Calculated properties

1T-SnSe2 (space group P-3m1), at 4 GPa | PBE+D3(BJ) (remark: without LO-TO splitting) | maximum zone-center phonon frequency (no LO-TO splitting): 243 cm⁻¹
CuScOTe (space group Pmm2, no. 25), (001) biaxial strain, ε = +3% | AM05 | calculated Eg: 0.00 eV
Cu₂CaSrO₄ (space group P4/mmm, no. 123), (110) biaxial strain, ε = -2% | PBEsol | density of states within about 0.2 eV of the Fermi energy: 0.178 states/eV per atom | strain energy Es: 8.759 meV per atom | average in-plane stress (tensile positive): -5.609 GPa
In2Al3P2As3 (space group R3m) | GFN1-xTB (tight binding) (remark: without LO-TO splitting) | maximum zone-center phonon frequency (no LO-TO splitting): 424 cm⁻¹
vacancy-ordered double perovskite potassium hexabromostannate(IV) (space group Fm3̄m, no. 225) | PBE | mean atomic volume: 35.5 A^3/atom
Hf₂Te₃S₃, sheet, ε_biax = +1% in plane | r²SCAN (remark: doubtful) | ionization potential (IP): 4.67 eV
Cd2MgZnTe4 (space group Ama2) | PET-OMat-S (machine-learned potential) | Voigt–Reuss–Hill shear modulus: 14.47 GPa | aggregate Young's modulus Y (VRH): 38.25 GPa | highest zone-center phonon frequency of the computed cell: 247.6 cm⁻¹ | energy relative to the I4̄ ordering: 7.124 meV per atom | VRH Poisson's ratio: 0.322 | polycrystalline longitudinal sound velocity: 3.312 km s⁻¹
InGa₂P₂As (space group P3m1, no. 156), pressurized to 6 GPa | SevenNet-l3i5 (machine-learned potential) | mean atomic volume: 21.6 A^3/atom
TiHfSe₂Te₂ (space group P2/m, no. 10) | r²SCAN | calculated Eg: 0.00 eV
TaNb2C3 (space group P2/m) | r²SCAN | mean atomic volume: 11.2 A^3/atom
LiAg7 (space group Fm-3m), -0.8% uniaxial strain along [110] | LDA | calculated Eg: 0.00 eV
TiPbO₄ (space group Cmmm, no. 65) | LDA | ρ: 7.428 g/cm3 | mean nearest-neighbor separation: 1.980 Å | a: 6.739 Å | unit-cell parameter b: 6.762 Å | c lattice constant: 3.130 Å | average Ti-site bond length (6 nearest neighbors): 1.962 Å
GeBi₂STe₃, sheet | LDA | mean nearest-neighbor separation: 2.885 Å | vertical height h between the lowest and highest atoms: 10.52 Å | a: 4.144 Å | average Bi-site bond length (6 nearest neighbors): 3.023 Å
NbTaCu₂O₆ (space group R3, no. 146), pressurized to 6 GPa | PBE | directionally averaged hole effective mass (harmonic mean): 2.312 m₀
TiSi (space group Cmmm), -2.4% uniaxial strain along [001] | PBE+rVV10L (remark: doubtful) | strain energy Es: 4.578 meV per atom
GaInTe₂ (space group I4/mcm, no. 140), at 4 GPa, starting from the I4/mcm structure | PBE | mean atomic volume: 27.5 A^3/atom
FeCa₂Si₂O₇ melilite | PBE+U | net magnetization: 0.00 Bohr magnetons per atom
ScMgS₂I (space group I4̄m2, no. 119) | PBEsol | calculated Eg (direct): 2.124 eV
3R-molybdenum(IV) selenide, (0001) biaxial strain, ε = +2% | PBE+D3(BJ) | calculated Eg: 0.69 eV; vs expt.: MoSe2 (R3m): optical gap = 1.54 eV (nanostructure, 1 layer, photoluminescence)
manganese gallium sulfide, sheet, ε_biax = +2.25% in plane | PW91 | net magnetization: 0.64 Bohr magnetons per atom
In₂SbBi (space group P4mm, no. 99) | PBE+D3(BJ) | mean atomic volume: 28.5 A^3/atom
SnGeTi2O8 (space group Pmmm), -0.8% uniaxial strain along [001] | PBEsol | average electron effective mass: 0.53 m₀
Al₃P₂As (space group P3m1, no. 156), in the Ga₃P₂As lattice | HSE06@PBE | calculated Eg: 1.99 eV
MoWN₂ (space group P3m1, no. 156), (101̄0) biaxial strain, ε = +1% | PBE | c lattice constant: 6.422 Å | ρ: 10.66 g/cm3 | mean nearest-neighbor separation: 2.012 Å | minimum first-shell coordination distance d_min of Mo: 2.023 Å | largest Mo–ligand distance in the first coordination shell: 2.073 Å | perpendicular strain ε⊥ along the (101̄0) normal: -1.144 %